[r2SCAN] NiHf (space group R-3m): energy of formation = -0.14 eV/atom; vs experiment: NiHf (Cmcm): formation enthalpy -96.6 kJ/mol (298 K, direct synthesis calorimetry)
[HSE06+D3(BJ)] C₃H₃BrN₂S₃ (space group P2₁/m), -1.5% isotropic strain within the (001) plane: computed band gap = 2.19 eV
[HSE06] CaLa2HfO6 (space group R-3): density = 6.690 g/cm³, mean distance to the nearest neighbour = 2.153 Å, lattice constant a = 5.961 Å, lattice constant c = 14.34 Å, mean distance from the Hf site to its 6 nearest neighbours = 2.075 Å
[PBEsol] Ca₂TiO₄ (space group I4/mmm): median energy of the optical transitions = 6.668 eV